Computed values

| crystal | space group | case | experiment | method | mean atomic volume [Å³/atom] |
|---|---|---|---|---|---|
| CuSn | R-3m | - | CuSn (P63/mmc): volume = 19.33 Å³/atom (diffraction) | r2SCAN | 18.6 |
| GaAg2Ti3 | P4/mmm | - | - | r2SCAN | 16.3 |
| Au3SeF2 | Immm | - | - | HSE06 | 18.7 |
| PtZn | P4/nmm | - | PtZn (P4/mmm): volume = 14.40 Å³/atom (diffraction) | optB88-vdW | 14.9 |
| CoPtCu10 | C2/m | at 6 GPa | - | EAM (force field) | 11.2 |
| CdScLaZn | F-43m | - | - | r2SCAN | 24.7 |
| ZnCdMgO3 | Cm | - | - | r2SCAN+D3(BJ) | 13.0 |
| ordered Si0.5Ge0.5 | Fmmm | -1.5% biaxial strain in the (001) plane | - | GFN1-xTB (tight binding) | 23.8 |
| Rb4HCl3 | Cmmm | - | - | PBEsol | 33.3 |
| BiLuSr2O6 | Fm-3m | - | - | HSE06 | 14.9 |
| stannite-type SnHgCu2S4 | - | -2% uniaxial strain along [110] | - | r2SCAN+SOC | 21.1 |
| SrBaSi | F-43m | - | - | HSE12 | 40.0 |
| NiCu3 | Pmmm | - | - | r2SCAN | 11.2 |
| LaIr2B2N | I4/mmm | +0.8% uniaxial strain along [001] | - | HSE06 | 12.7 |
| ScNiRhSi2 | I-4m2 | - | - | AM05 | 14.3 |
| Nb3MoW | Cmcm | - | - | r2SCAN+rVV10+SOC | 16.9 |
| TiYO | P4/nmm | - | - | HSE06 | 15.3 |
| Sr3PdAs4 | Immm | - | - | HSE06 | 27.3 |
| BaIr2Cu | R3m | -1.2% biaxial strain in the (0001) plane | - | PBEsol | 21.7 |
| BeSe2 | Pa-3 | - | - | HSE06 | 17.1 |
| cubic perovskite cesium magnesium chloride | - | - | - | r2SCAN+D3(BJ)-ATM | 25.8 |
| AlPtMg2 | P63/mmc | - | - | PBEsol | 17.6 |
| ordered SrAgP0.5As0.5 | P-6m2 | at 1 GPa | - | r2SCAN0 | 23.6 |
| PdLaMgSi2 | F222 | - | - | WC | 19.1 |